Simulation summary

Compound, Space group, System, Theory, Remark, Result, experiment
AlCdInO4, Imma, -, DFT-PBE, doubtful, direction-averaged hole mass m_h (harmonic mean) 1.408 m0, -
(11-20)-oriented BInP2 surface, R3m, slab thickness = 9.1 Å, DFT-PBEsol, -, average nearest-neighbor distance 2.084 Å; slab thickness between the outermost nuclei 8.311 Å; shortest interatomic distance d_min 1.911 Å, -
rutile-type O2Si, -, "neutral missing oxygen atom, periodic cell with 24 atoms", HSE06@PBE, -, theoretical largest energy gap near the Fermi level 4.983 eV; theoretical HOMO-LUMO gap 4.983 eV, "undoped O2Si (P42/mnm): optical gap 8.75 eV (single crystal, 290 K, optical absorption threshold)"
AlAs2GaInSb, C2, -, DFT-PBEsol, -, ΔE_f -0.22 eV per atom, -
(001)-oriented B20 MnSi surface, P2_13, slab thickness = 8.9 Å, WC, -, electronic DOS in a window of about ±0.2 eV centered on the Fermi energy 0.561 states/eV per atom; spin polarisation of the electronic states near the Fermi level -38.42 %; maximum site-projected spin moment 2.635 Bohr magnetons, -
CsCaH3, R-3m, "Na substituting for Ca, under -1% of biaxial strain in the (111) plane (on the ordered crystal's own axes), 1 in 7", DFT (r2SCAN), -, total magnetic moment per cell 1 Bohr magnetons; maximum site-projected spin moment 0.105 Bohr magnetons, -
marcasite FeTe2, Pnnm, "neutral tellurium self-interstitial, periodic cell with 24 atoms", DFT-PBE, -, electronic DOS in a window of about ±0.4 eV centered on the Fermi energy 0.666 states/eV per atom; spin polarisation of the electronic states near the Fermi level -3.51 %; total magnetic moment per cell 0.342 Bohr magnetons; maximum site-projected spin moment 0.368 Bohr magnetons, -
(110)-oriented ordered Rb0.5Na0.5F surface, P4/mmm, slab thickness = 10.6 Å, HSE06@PBE, -, "theoretical direct gap E_g,dir 6.421 eV", -
As2Se3, C2/m, "freestanding sheet, 3-layer-thick film", PET-OMAD-S+D3(BJ) (machine-learned potential), -, cleaving energy 0.84 J m⁻², -
CNb2P MAX phase, -, "scandium substituting for niobium, 1 out of 16", DFT-PBEsol, -, electronic DOS in a window of about ±0.4 eV centered on the Fermi energy 0.308 states/eV per atom, -
Mg2InAl3O8, Cm, "neutral O vacancy (site 6 of 8), 56-atom cell", DFT (r2SCAN), -, theoretical largest energy gap near the Fermi level 2.256 eV; theoretical HOMO-LUMO gap 2.256 eV, -
(100)-oriented tetragonal GeO2 surface, -, slab thickness = 4.5 Å, WC, -, EA 6.16 eV, -
TaWS4, P-6m2, "neutral W vacancy, 24-atom cell", DFT (LDA), -, electronic DOS in a window of about ±0.4 eV centered on the Fermi energy 0.643 states/eV per atom, -
B2 YRh, Pm-3m, -, DFT-PBEsol, -, ΔE_f -0.80 eV per atom, formation enthalpy -0.789 eV/atom
O8Si2SnTi, P3m1, -, DFT-PBEsol, -, crystallographic density D_x 2.264 g cm⁻³; average nearest-neighbor distance 1.667 Å; a 5.665 Å; cell length c 9.253 Å; mean bond length at the Si site for 4-fold coordination 1.617 Å; mean bond length at the Sn site for 4-fold coordination 1.903 Å, -
(11-20)-oriented As2CdSn surface, R-3m, slab thickness = 4.0 Å, DFT-PBEsol, -, γ_surf 0.40 J m⁻², -